First-principles data

Formula	Symmetry	Functional	Theoretical band gap [eV]	lab value
WFe2Zn	#225	HSE06	0.0	-
HfTi2O6	#60	HSE06	4.5	-
KTlTe	#62	r2SCAN+rVV10	1.1	-
calcium tellurite	#186	DD-r2SCANH with spin-orbit coupling	7.2	-
Tl5VO5	#1	DD-r2SCANH with spin-orbit coupling	2.2	-
Cs2Ga2O(AsO4)2	P-1	r2SCAN	4.1	-
Cd3Te2S	Cmc21	G0W0 with spin-orbit coupling	1.7	-
Cs3TaTe4	#62	HSE06	2.4	-
BaLaSbSe	#160	HSE06	0.8	-
lithium thiogallate	#33	HSE06	4.2	optical gap = 4.02 eV (at 80 K, from a Tauc plot of absorption, on a single crystal)
Bi4Au2O9	#114	HSE06	2.3	-
LiAl3SnSb2	#44	DD-RSH-CAM with spin-orbit coupling	1.0	-
Zr2TiN4	#62	HSE06	1.9	-
Sn2GeO6	P42/mnm	DD-r2SCANH with spin-orbit coupling	4.1	-
Cs5Ta2Nb3O10F10	#7	an optimally tuned hybrid with r2SCAN's spin-orbit coupling	4.9	-
LaTh3C2N2	#166	r2SCAN	0.0	-